Computed values

Ta (Im-3m)
functional: EAM (force field)
volume: 18.0 Å³/atom
expt.: volume 18.06 Å³/atom (diffraction)

monoclinic hafnium titanium vanadium nitride Hf₂Ti₂VN₅ (C2/m)
functional: DFT (PBEsol)
volume: 10.1 Å³/atom

HfTi2Nb3C5N (Cm), +4.5% shear strain between [001] and [010]
functional: DFT (PBEsol)
density of states within about 0.4 eV of the Fermi level: 0.298 states/eV per atom
energy relative to the unstrained cell: 16.44 meV/atom
shear stress: 10.91 GPa

orthorhombic niobium tungsten oxide NbWO₄ (Cmmm), -0.8% biaxial strain in the (100) plane
functional: DFT (PBE)
volume: 11.5 Å³/atom

Mg3Sb2 (P-3m1)
functional: DFT (PBEsol)
volume: 25.6 Å³/atom
expt.: volume 26.18 Å³/atom (diffraction)

monoclinic ordered In₀.₇₅Sc₀.₂₅N (Pm)
functional: revPBE
remark: doubtful: it includes the strain energy of another functional's geometry
formation energy: -0.20 eV/atom

trigonal Mn-Ni compound MnNi₂ (P3̄m1)
functional: DFT (r2SCAN)
density of states within about 0.2 eV of the Fermi level: 1.654 states/eV per atom
mean Fermi velocity: 2.623 10⁵ m/s

trigonal Ga₂InPAs₂ (P3m1)
functional: DFT (PBE)
formation energy: -0.29 eV/atom

Pb2SSe, sheet, +1% biaxial strain in its plane
functional: DFT (PBE)
mean electron effective mass: 0.17 m_e

rhombohedral AlAgSSe (R3m)
functional: LAK
mean electron effective mass: 0.18 m_e

rhombohedral CdSnSTe (R3m)
functional: rev-vdW-DF2
density: 6.199 g/cm³
mean distance to the nearest neighbour: 2.892 Å
lattice constant a: 4.216 Å
lattice constant c: 20.40 Å
mean distance from the Cd site to its 6 nearest neighbours: 2.918 Å

cubic CsPbCl3 (Pm-3m)
functional: CHGNet 0.3.0 (machine-learned potential)
remark: without LO-TO splitting
highest zone-center phonon frequency: 85 cm-1

tetragonal lanthanum ruthenium cadmium boride LaRu₂Cd₂B (P4/mmm)
functional: DFT (PBEsol)
bulk modulus: 136 GPa

monoclinic Ge₂Bi₂Te₅ (Cm)
functional: PET-OMAD-S (machine-learned potential)
volume: 31.3 Å³/atom

FeAl (Pm-3m), +2% uniaxial strain along [001]
functional: DFT (r2SCAN)
net magnetic moment: 0.41 μB/atom

orthorhombic AlB₂N₃ (Imm2)
functional: PBE+D3(BJ)
hole mass (harmonic mean over directions): 0.751 m_e